{"formula": "MgMoF5", "sg": "No. 15", "xc": "r2SCAN-L", "remark": "not the ground state", "largest local magnetic moment (spin contribution) [μB]": 2.583}
{"formula": "Rb2MnCu2Te4(110) slab", "sg": "No. 12", "case": "7.6 Å thick film", "xc": "HSE06", "largest local magnetic moment (spin contribution) [μB]": 4.143}
{"formula": "HfZrMoO6", "sg": "No. 8", "xc": "MS0", "largest local magnetic moment (spin contribution) [μB]": 1.759}
{"formula": "SrFe2OSe2", "sg": "No. 59", "xc": "MS0", "remark": "not the ground state", "largest local magnetic moment (spin contribution) [μB]": 3.495, "experiment": "ordered moment 3.5 μB (for Fe, 10 K, neutron powder diffraction)"}
{"formula": "B6PAs3Sb2", "sg": "No. 156", "case": "neutral P vacancy (VP), 48-site supercell", "xc": "r2SCAN", "remark": "doubtful: the cell, or its vacuum, may be too small for this result", "largest local magnetic moment (spin contribution) [μB]": 0.414}
{"formula": "monoclinic GdNbO4", "xc": "optPBE-vdW", "largest local magnetic moment (spin contribution) [μB]": 6.770}
{"formula": "Co4V2Si3Ge", "sg": "No. 38", "xc": "PBEsol", "remark": "doubtful: the cells may be in different spin or electronic states, so their differences needn't come from the stated change", "largest local magnetic moment (spin contribution) [μB]": 0.876, "enthalpy of mixing ΔH_mix from the I4/mmm end members Co2VSi2 and Co2VGe2 [meV atom⁻¹]": 0.905}
{"formula": "NaRhF6(001) slab", "sg": "No. 225", "case": "12.5 Å thick film", "xc": "r2SCAN+rVV10", "largest local magnetic moment (spin contribution) [μB]": 1.116}
{"formula": "Sr2FeTaO6", "sg": "No. 14", "xc": "HSE06", "remark": "not the ground state", "largest local magnetic moment (spin contribution) [μB]": 4.199}
{"formula": "CdCrF6", "sg": "No. 148", "xc": "r2SCAN+rVV10", "largest local magnetic moment (spin contribution) [μB]": 1.723}
{"formula": "RbK2TiCl6", "sg": "R-3", "xc": "r2SCAN", "largest local magnetic moment (spin contribution) [μB]": 0.876, "enthalpy of mixing ΔH_mix from the R-3 end members K3TiCl6 and Rb3TiCl6 [meV atom⁻¹]": 9.680}
{"formula": "Ca3CrN3(001) slab", "sg": "No. 63", "case": "7.5 Å thick film", "xc": "HSE06", "largest local magnetic moment (spin contribution) [μB]": 0.927}
{"formula": "Y2V2O7(110) slab", "sg": "No. 12", "case": "5.3 Å thick film", "xc": "PBEsol", "largest local magnetic moment (spin contribution) [μB]": 0.733}
{"formula": "Cr2GaN", "sg": "No. 160", "xc": "r2SCAN", "remark": "doubtful: differences from other cells or methods may come from unequal k-meshes, smearings or other settings", "largest local magnetic moment (spin contribution) [μB]": 2.259, "experiment": "Cr2GaN (P63/mmc): ordered moment 1.56 μB (for Cr, 6 K, neutron powder diffraction)"}
{"formula": "CrIn2SbO8", "sg": "No. 65", "xc": "r2SCAN+rVV10", "largest local magnetic moment (spin contribution) [μB]": 1.077}
{"formula": "HMnCl3", "sg": "No. 2", "xc": "r2SCAN+rVV10", "remark": "not the ground state", "largest local magnetic moment (spin contribution) [μB]": 4.534}